Computed values

BSi2P (I-42d) / WC / volume 15 Å³/atom
distrontium cuprate (Sr2CuO3) (Immm) / hybrid DFT (HSE06) / volume 14 Å³/atom [measured: volume = 14.54 Å³/atom (diffraction)]
CdSSeZn (P3m1) / DFT (PBEsol) / volume 24 Å³/atom
Al3CoNiRu (P4mm), under biaxial strain of -2% in the (001) plane / hybrid DFT (HSE06) / volume 12 Å³/atom
BrI3Rb2Sn (Immm) / DFT (PBEsol) / volume 45 Å³/atom
Al2As2In3NP2 (Cm) / DFT (PBEsol) / volume 22 Å³/atom
AsGeMgP (I212121) / PET-OMat-S (machine-learned potential) / volume 24 Å³/atom
RuGa2 (Fddd) / WC / volume 14 Å³/atom
ordered CsCl0.2I0.8 (Immm) / DFT (PBEsol) / volume 53 Å³/atom
AgGaY (P63/mmc) / DFT (LDA) / volume 20 Å³/atom
CoNiP (P4/nmm) / N12 / volume 11 Å³/atom
lithium arsenate (Li3AsO4) (I-42m) / hybrid DFT (HSE06) / volume 10 Å³/atom
Sc2Ta3TiFe6 (I4mm) / PET-OMat-S (machine-learned potential) / volume 14 Å³/atom
PbS4Sr3 (P4/mmm) / hybrid DFT (HSE06) / volume 27 Å³/atom
Ag3Zn (Pm-3m) / hybrid DFT (HSE06) / volume 17 Å³/atom
ordered GaP0.6Sb0.4 (R3m), under biaxial strain of +3% in the (11-20) plane / HISS / volume 24 Å³/atom
B2Pt3 (R-3c) / DFT (r2SCAN) / volume 12 Å³/atom
ordered SrSi1.5Ge0.5 (Pmm2) / AM05 / volume 23 Å³/atom
BaMgSb (I4/mmm) / PET-OMat-S (machine-learned potential) / volume 34 Å³/atom
Al3In3P2Sb4 (P3m1), at p = 3 GPa / DFT (r2SCAN) / volume 28 Å³/atom
As2GaIn3PSb (Cm) / DFT (r2SCAN) / volume 28 Å³/atom
ordered Mg0.5Zn0.5Se (P-4m2), at p = 4 GPa / DFT (PBEsol) / volume 23 Å³/atom
CuPt4 (I4/m) / MEAM (force field) / volume 15 Å³/atom
Au2MgSi2Sr (P-3m1) / DFT (PBEsol) / volume 20 Å³/atom
HgAl2PbBr4 (C2/m) / BEEF-vdW / volume 36 Å³/atom
CN5Ti6 (P-3m1) / hybrid DFT (HSE06) / volume 9 Å³/atom
BiLi2LuTe4 (P2/m) / DFT (PBEsol) / volume 28 Å³/atom
Br6CdCsY (P312) / r²SCAN+SOC / volume 41 Å³/atom
silver(III) oxide (Ag2O3) (Fdd2) / SevenNet-l3i5+D3(BJ) (machine-learned potential) / volume 13 Å³/atom [measured: volume = 12.36 Å³/atom (diffraction)]
BaSrCa2S8 (P2) / optB88-vdW / volume 25 Å³/atom
δ′-niobium nitride, uniaxial [1-100] strain of +0.75% / HISS / volume 10 Å³/atom [measured: unstrained NbN (P63/mmc): volume = 10.55 Å³/atom (diffraction)]
Pt5ScSi (P4/mmm) / DFT (PBEsol) / volume 15 Å³/atom